Simulation summary

Q: What does r2SCAN give for Pd2Rh2V (Cmmm)?
A: The G is 108 GPa and the Young's modulus is 278 GPa.

Task: estimate the r2SCAN result for Ba3Ti3O12B2 (P31m).
Answer: net magnetic moment μ 0.00 Bohr magnetons per atom

Q: What does r²SCAN+U give for MnO2 (P42/m)?
A: The mean atomic volume is 13.9 A^3/atom.
When MnO2 (P42/mnm) is measured, the volume is 9.25 Å³/atom (diffraction).

Task: estimate the PBE result for Mn3Be (Pm-3n).
Answer: formation energy per atom -0.09 eV/atom

Task: estimate the derived from a Pourbaix diagram (r²SCAN+rVV10, with tabulated energies of ions and oxides) result for Mo3TlSe3 (P63/m).
Answer: maximum Pourbaix decomposition energy per Mo atom at pH 0 from −0.2 to 0.2 V 0.88 eV

Task: estimate the PBE result for SnBaLi2S4 (I-42m).
Answer: formation energy per atom -1.27 eV/atom

Task: estimate the HSE06 result for zinc hexafluorozirconate (ZnZrF6) (Fm-3m).
Answer: formation energy per atom -3.41 eV/atom

Task: estimate the a test of r²SCAN+U's magnetic order (no splitting calculated) result for BaMoO3 (P21/m).
Answer: HSE06-calculated average altermagnetic (AM) splitting of opposite-spin bands 0.000 eV